{"compound": "CaLaNiCu", "space_group": "Amm2, No. 38", "system": "uniaxially strained by -1.5% along [001]", "method": "r2SCAN+SOC", "density of states within about 0.2 eV of the Fermi level [states/eV per atom]": 0.720, "mean Fermi velocity [10⁵ m/s]": 3.536}
{"compound": "NbZrCN", "space_group": "R3m", "method": "DFT-LDA", "density of states within about 0.2 eV of the Fermi level [states/eV per atom]": 0.327, "mean Fermi velocity [10⁵ m/s]": 6.777}
{"compound": "Ba2Sb", "space_group": "Fm-3m, No. 225", "system": "at the lattice parameters of Ba2As", "method": "GGA-PBEsol", "density of states within about 0.2 eV of the Fermi level [states/eV per atom]": 0.879, "mean Fermi velocity [10⁵ m/s]": 3.148}
{"compound": "La3GaO", "space_group": "P4/mmm", "method": "SCAN+rVV10", "density of states within about 0.2 eV of the Fermi level [states/eV per atom]": 0.866}
{"compound": "Ba2CuAgGe6", "space_group": "Amm2", "method": "OFR2", "density of states within about 0.2 eV of the Fermi level [states/eV per atom]": 0.227}
{"compound": "LaIrAs2", "space_group": "R-3m, No. 166", "method": "GGA-PBEsol", "density of states within about 0.2 eV of the Fermi level [states/eV per atom]": 0.066, "shear modulus (Hill average) [GPa]": 64.99, "Young's modulus (Hill average) [GPa]": 166.5, "elastic constant C11 [GPa]": 253.2, "elastic constant C12 [GPa]": 87.92, "elastic constant C13 [GPa]": 85.92}
{"compound": "Fe3Ge", "space_group": "Fm-3m", "system": "+2.4% uniaxial strain along [111]", "expt.": "unstrained Fe3Ge (Pm-3m): ordered moment 2.2 μB (for Fe, by magnetisation measurements)", "method": "BEEF-vdW", "density of states within about 0.2 eV of the Fermi level [states/eV per atom]": 0.865, "mean Fermi velocity [10⁵ m/s]": 3.241, "spin polarisation near the Fermi level [%]": -29.88, "largest spin moment on one atom [μB]": 2.538, "energy relative to the unstrained cell [meV/atom]": 5.744, "uniaxial stress, positive in tension [GPa]": 6.216}
{"compound": "VWCN", "space_group": "P3m1, No. 156", "system": "under uniaxial strain of +1.6% in the [11-20] direction, other dimensions fixed", "method": "HSE06 hybrid DFT", "density of states within about 0.2 eV of the Fermi level [states/eV per atom]": 0.086}
{"compound": "PdAl2", "space_group": "Fm-3m", "system": "+2.25% shear strain between [110] and [001]", "method": "GGA-PBEsol", "density of states within about 0.2 eV of the Fermi level [states/eV per atom]": 0.384, "mean Fermi velocity [10⁵ m/s]": 10.52, "energy relative to the unstrained cell [meV/atom]": 0.687, "shear stress [GPa]": 0.778}
{"compound": "Sr2BiF2", "space_group": "I4/mmm, No. 139", "method": "GAM", "density of states within about 0.2 eV of the Fermi level [states/eV per atom]": 0.151}
{"compound": "TiRhCo2", "space_group": "I4/mmm, No. 139", "system": "at 4.5 gigapascals", "method": "r2SCAN+SOC", "density of states within about 0.2 eV of the Fermi level [states/eV per atom]": 1.043}
{"compound": "Pt7Ag", "space_group": "Fm-3m, No. 225", "method": "TM", "density of states within about 0.2 eV of the Fermi level [states/eV per atom]": 1.251}
{"compound": "Al2RuGa3", "space_group": "R-3m, No. 166", "method": "HSE12", "density of states within about 0.2 eV of the Fermi level [states/eV per atom]": 0.355}
{"compound": "ScRhNiCd", "space_group": "F-43m", "method": "PBEsol+SOC", "density of states within about 0.2 eV of the Fermi level [states/eV per atom]": 0.593}
{"compound": "Ti2MoRu", "space_group": "Fm-3m, No. 225", "method": "mBEEF", "density of states within about 0.2 eV of the Fermi level [states/eV per atom]": 0.943, "mean Fermi velocity [10⁵ m/s]": 4.779}
{"compound": "Li3Ga", "space_group": "Fm-3m, No. 225", "system": "biaxially strained by -3.6% in the (110) plane", "method": "DFT-LDA", "density of states within about 0.2 eV of the Fermi level [states/eV per atom]": 0.366, "mean Fermi velocity [10⁵ m/s]": 8.418, "energy relative to the unstrained cell [meV/atom]": 9.979, "mean in-plane stress, positive in tension [GPa]": -3.283}
{"compound": "Hf3CP2", "space_group": "Immm, No. 71", "method": "r2SCAN meta-GGA", "density of states within about 0.2 eV of the Fermi level [states/eV per atom]": 0.330}
{"compound": "MoP2", "space_group": "C2/m, No. 12", "method": "SCAN+rVV10", "density of states within about 0.2 eV of the Fermi level [states/eV per atom]": 0.205}
{"compound": "MgIn2P2", "space_group": "P63/mmc, No. 194", "method": "HSE06 hybrid DFT", "density of states within about 0.2 eV of the Fermi level [states/eV per atom]": 0.023}
{"compound": "VClBr3", "space_group": "Pmn21, No. 31", "system": "at 2 gigapascals", "method": "DFT-LDA", "density of states within about 0.2 eV of the Fermi level [states/eV per atom]": 0.822, "spin polarisation near the Fermi level [%]": 100, "largest spin moment on one atom [μB]": 1.099}
{"compound": "Pt2CuGa", "space_group": "P4/mmm, No. 123", "method": "HISS", "density of states within about 0.2 eV of the Fermi level [states/eV per atom]": 0.174, "mean Fermi velocity [10⁵ m/s]": 8.208}
{"compound": "MgBe2Sb2", "space_group": "P-3m1, No. 164", "method": "r2SCAN meta-GGA", "density of states within about 0.2 eV of the Fermi level [states/eV per atom]": 0.050}
{"compound": "LaMgZn2", "space_group": "Amm2, No. 38", "method": "HSEsol", "density of states within about 0.2 eV of the Fermi level [states/eV per atom]": 0.348, "mean Fermi velocity [10⁵ m/s]": 4.362}
{"compound": "PtTe5", "space_group": "P2/m, No. 10", "system": "shear strain of +3.38% between the [010] and [100] directions", "method": "r2SCAN meta-GGA", "density of states within about 0.2 eV of the Fermi level [states/eV per atom]": 0.232, "energy relative to the unstrained cell [meV/atom]": 3.477, "shear stress [GPa]": 1.115}
{"compound": "YZnAs", "space_group": "P-6m2", "method": "DFT-LDA", "density of states within about 0.2 eV of the Fermi level [states/eV per atom]": 0.148}
{"compound": "CaLaAuNi", "space_group": "Amm2", "method": "optB88-vdW", "density of states within about 0.2 eV of the Fermi level [states/eV per atom]": 0.720, "mean Fermi velocity [10⁵ m/s]": 3.832}
{"compound": "ScAu2Ga4", "space_group": "R-3m", "method": "r2SCAN meta-GGA", "density of states within about 0.2 eV of the Fermi level [states/eV per atom]": 0.270}
{"compound": "MgScZr2C", "space_group": "P4/mmm, No. 123", "method": "DFT-LDA", "density of states within about 0.2 eV of the Fermi level [states/eV per atom]": 0.664}
{"compound": "Si4C3Ge", "space_group": "Pmm2, No. 25", "system": "biaxially strained by +1% in the (001) plane", "method": "r2SCAN meta-GGA", "density of states within about 0.2 eV of the Fermi level [states/eV per atom]": 0.092, "mean in-plane stress, positive in tension [GPa]": 2.982}
{"compound": "BaZn3In", "space_group": "I4mm", "method": "WC", "density of states within about 0.2 eV of the Fermi level [states/eV per atom]": 0.614}
{"compound": "Sc6PtAl2", "space_group": "P-62m, No. 189", "method": "r2SCAN meta-GGA", "density of states within about 0.2 eV of the Fermi level [states/eV per atom]": 1.266}
{"compound": "HfAuCuZn", "space_group": "F-43m", "method": "PBEsol+SOC", "density of states within about 0.2 eV of the Fermi level [states/eV per atom]": 0.371}